Computed values

At the DFT-PBEsol level, WYN3 (space group R3c) (-3% strain applied along the [11-20] axis) shows a volume of 12 Å³ per atom.

According to DFT-PBEsol, PtTi3Hf2 (space group R-3m) has a volume of 18 Å³ per atom.

According to DFT-PBEsol, AlGa2Cu3 (space group P4/mmm) has a volume of 13 Å³ per atom.

According to MACE-MPA-0 (machine-learned potential), SnBa2S4 (space group Ama2) has a volume of 31 Å³ per atom. In the lab, SnBa2S4 (Pna21) shows a volume of 29.54 Å³/atom (diffraction).

According to DFT (r2SCAN), AlRu2Sc3 (space group P4/mmm) has a volume of 17 Å³ per atom.

At the DFT (r2SCAN) level, SrB2PtO6 (space group R-3) (at 2 GPa) shows a volume of 11 Å³ per atom.

At the DFT (LDA) level, GaCuMg4 (space group I422) shows a volume of 18 Å³ per atom.

At the DFT (r2SCAN) level, La4Mg3Ga (space group R-3m) (at 1 GPa) shows a volume of 29 Å³ per atom.